First-principles data

[HSE06 hybrid DFT] PdAs2F8 (C2/m): calculated band gap = 2.77 eV
[r²SCAN+rVV10] CrMo2Te4Se2 (R3m, No. 160): calculated band gap = 0.00 eV
[r²SCAN+rVV10] C13H19NO4S (P2_1, No. 4): calculated band gap = 3.59 eV
[r2SCAN meta-GGA] BaPdZnSn2 (I-4m2, No. 119): calculated band gap = 0.00 eV
[HSE06 hybrid DFT] FrNi2Se3 (R-3m): calculated band gap = 0.98 eV
[HSE06 hybrid DFT] ErFe4Al9Si6 (P4_2/nmc, No. 137) (remark: 4f levels left out): calculated band gap = 0.00 eV
[r²SCAN+rVV10] NbS3 (Cmcm, No. 63): calculated band gap = 0.00 eV; vs experiment: NbS3 (type II, P21/m): band gap = 0.38 eV (Peierls gap 2Δ of the charge-density-wave state)
[HSE06 hybrid DFT] KNa4CuO2Se (P4/mmm, No. 123): calculated band gap = 2.81 eV
[r2SCAN meta-GGA] Sr2Ir2GaSn3 (Cm, No. 8): calculated band gap = 0.00 eV
[HSE06 hybrid DFT] GaN: calculated band gap = 3.20 eV; vs experiment: band gap = 3.51 eV (wurtzite, 2 K)
[r2SCAN meta-GGA] LiScSi2O6 clinopyroxene (P2_1/c, No. 14): calculated band gap = 5.62 eV
[HSE06 hybrid DFT] AlRhO2 (P6_3/mmc, No. 194): calculated band gap = 0.00 eV
[HSE06 hybrid DFT] SrCa7Co6Fe2O24 (Amm2): calculated band gap = 0.00 eV
[HSE06 hybrid DFT] MgCl2·4H2O (Pbcn): calculated band gap = 6.96 eV
[r2SCAN meta-GGA] YSc5 (Cm, No. 8): calculated band gap = 0.00 eV
[HSE06 hybrid DFT] Ag5BiSe6 (C2/m): calculated band gap = 0.00 eV
[HSE06 hybrid DFT] HoMoO4Cl (C2/m, No. 12) (remark: 4f levels left out): calculated band gap = 3.78 eV
[HSE06 hybrid DFT] C13H10I2N2O (C2/c, No. 15): calculated band gap = 4.18 eV
[HSE06 hybrid DFT] Ca2(O2)Br2 (C2/m, No. 12): calculated band gap = 4.54 eV
[r²SCAN+rVV10] LiIn2SnBr5 (Cmc2_1, No. 36): calculated band gap = 1.85 eV
[r2SCAN meta-GGA] Au4Zn5 (I4/mmm, No. 139): calculated band gap = 0.00 eV
[r2SCAN meta-GGA] Ba3Sr7Ca2 (P2/m, No. 10): calculated band gap = 0.00 eV
[HSE06 hybrid DFT] CsPa2Br8 (P-1): calculated band gap = 1.67 eV
[HSE06 hybrid DFT] KLiWS4 (P2_1/m, No. 11): calculated band gap = 2.42 eV
[r2SCAN meta-GGA] Mn6Fe6GeSi3 (R-3m): calculated band gap = 0.00 eV
[HSE06 hybrid DFT] YCr4Cm3O12 (Pm, No. 6): calculated band gap = 4.30 eV
[HSE06 hybrid DFT] PdPO4·H2O (C2/c, No. 15): calculated band gap = 2.75 eV
[HSE06 hybrid DFT] Y2MgMnO6 (P2_1/c, No. 14): calculated band gap = 4.06 eV
[r²SCAN+rVV10] LiCu2TaSe4 (P-42m, No. 111): calculated band gap = 1.66 eV
[r2SCAN meta-GGA] LaCuSb (P-6m2): calculated band gap = 0.00 eV
[HSE06 hybrid DFT] CuZrF6·4H2O (P21/c): calculated band gap = 4.98 eV
[HSE06 hybrid DFT] MgMn2Sb4O12 (P1, No. 1): calculated band gap = 2.72 eV